Calculated properties

As measured, Sb2Se3 (Pnma) has a volume of 27.09 Å³/atom (diffraction). PET-MAD-S 1.6 (machine-learned potential) gives orthorhombic Sb2Se3 (antimony selenide) (space group #71) a volume per atom of 27 Å³ per atom.

PBE gives tetragonal Hg4MgSeTe4 (space group #82) ([110] axis strained uniaxially by -1.5%) a volume per atom of 35 Å³ per atom.

MACE-MPA-0+D3(BJ) (machine-learned potential) predicts that YInO3 (space group R32) has a GH of 55.70 GPa, a VRH-averaged elastic modulus E of 148.6 GPa, an elastic stiffness coefficient c11 of 248.0 GPa, an elastic stiffness coefficient c12 of 132.8 GPa, an elastic stiffness coefficient c13 of 108.2 GPa and an elastic stiffness coefficient c33 of 179.6 GPa.

PBEsol predicts that tetragonal Mn3ZnF8 (space group #111) ([001] axis strained uniaxially by +2.4%) has a net magnetic moment μ of 0.4 μB/atom.

Experiment gives Na3Sb (hexagonal, P63/mmc) a band gap of 1.1 eV (n-type photocathode). revPBE predicts that hexagonal sodium antimonide (space group #194) ((11-20) in-plane biaxial strain of +2.4%) has a calculated band gap of 0.3 eV.

In experiments on GaP (F-43m), the band gap is 2.3 eV (zincblende, 300 K). GW (G0W0@PBE) gives GaP (gallium phosphide) a calculated band gap of 2.1 eV.

PET-OMat-S (machine-learned potential) gives Heusler TiCo2Mn (space group #225) ([110]–[001] shear strain: +1.2%) an energy difference ΔE with respect to the unstrained lattice of 0.576 meV atom⁻¹ and a tangential stress of 1.240 GPa.

PET-OMat-S (machine-learned potential) gives rhombohedral ZnSnSeTe (space group #160) (remark: without LO-TO splitting) a highest Γ-point phonon frequency of 219 cm^-1.

GLLB-SC gives orthorhombic GeSiO4 (space group #65) (under 6 GPa pressure) a hole effective mass (harmonic mean over directions) of 1.449 mₑ.

PBEsol gives TiSi2C2Sn (space group P3m1) (at 2 GPa) a net magnetic moment μ of 0.0 μB/atom.

PBEsol gives a nanosheet of GaSe (gallium selenide) an E_vac − E_CBM of 3.7 eV.

Experimentally, Ta (Im-3m) has a density of 16.65 g/cm³ (initial density of shock-compression samples). r2SCAN predicts that hcp tantalum (space group #194) has a density ρ of 16.20 g/cc, a mean nearest-neighbour distance of 2.894 Å, a unit cell dimension a of 2.894 Å, a unit-cell parameter c of 5.115 Å and a mean distance d_avg of the 12 nearest atoms from the Ta site of 2.974 Å.

When Na3AsSe3 (P213) is measured, a = 8.925 Å (single crystal, single-crystal X-ray diffraction). PBE gives cubic Na3AsSe3 (space group #198) a density ρ of 3.473 g/cc, a mean nearest-neighbour distance of 2.691 Å, a unit cell dimension a of 8.997 Å and a mean distance d_avg of the 3 nearest atoms from the As site of 2.436 Å.

MACE-MPA-0+D3(BJ) (machine-learned potential) predicts that trigonal CdZnTe2 (space group #156) ((0001) in-plane biaxial strain of -0.8%) has a volume per atom of 31 Å³ per atom.

MACE-MPA-0 (machine-learned potential) predicts that Cd2InVO6 (space group C2/m) (-1% uniaxial strain along [001]) has an energy difference ΔE with respect to the unstrained lattice of 0.790 meV atom⁻¹ and a uniaxial stress (tension positive) of -2.073 GPa.

PBE predicts that Cu2InScO4 (space group P-31m) has a unit cell dimension a of 5.731 Å, a unit-cell parameter c of 11.58 Å, a density ρ of 5.305 g/cc, a mean nearest-neighbour distance of 1.930 Å, a distance from oxygen to the closest atom in its first coordination shell of 1.844 Å and a largest O–ligand distance in the first coordination shell of 1.850 Å.

PBEsol predicts that rhombohedral ZrW3TiC5 (space group #160) ((0001) in-plane biaxial strain of +1.2%) has a near-Fermi-level density of states (DOS, window half-width ≈ 0.2 eV) of 0.413 states/eV per atom and a mean in-plane stress (negative in compression) of 6.248 GPa.

PET-MAD-S 1.6+D3(BJ) (machine-learned potential) gives In6TeSe2S3 (space group Cm) (-1.2% uniaxial strain along [100]) an energy difference ΔE with respect to the unstrained lattice of 0.755 meV atom⁻¹ and a uniaxial stress (tension positive) of -0.705 GPa.

PBE+U gives monoclinic RbLi7Co2O6 (space group #12) a formation enthalpy of -1.8 eV atom⁻¹.

MACE-MPA-0+D3(BJ) (machine-learned potential) gives trigonal TiSnS3Se (space group #156) ((0001) in-plane biaxial strain of +0.8%) an energy difference ΔE with respect to the unstrained lattice of 1.299 meV atom⁻¹ and a mean in-plane stress (negative in compression) of 1.186 GPa.

AM05 predicts that a nanosheet of AsSbSTe2 (biaxially strained in plane by +1.5%) (remark: doubtful: the k-points may have missed a band edge, or a crossing of bands) has an E_vac − E_CBM of 5.0 eV.

PBEsol gives orthorhombic MoCr3 (space group #65) ([010] axis strained uniaxially by +1%) a near-Fermi-level density of states (DOS, window half-width ≈ 0.2 eV) of 0.764 states/eV per atom, an average band velocity magnitude at EF of 4.777 10⁵ m/s, an energy difference ΔE with respect to the unstrained lattice of 1.333 meV atom⁻¹ and a uniaxial stress (tension positive) of 3.266 GPa.

PBE0 gives tetragonal KNbCl6 (potassium hexachloroniobate(V)) (space group #119) a calculated band gap of 3.9 eV.

PBEsol gives trigonal YScInN3 (space group #156) ((10-10) in-plane biaxial strain of +0.8%) an energy difference ΔE with respect to the unstrained lattice of 1.737 meV atom⁻¹ and a mean in-plane stress (negative in compression) of 2.895 GPa.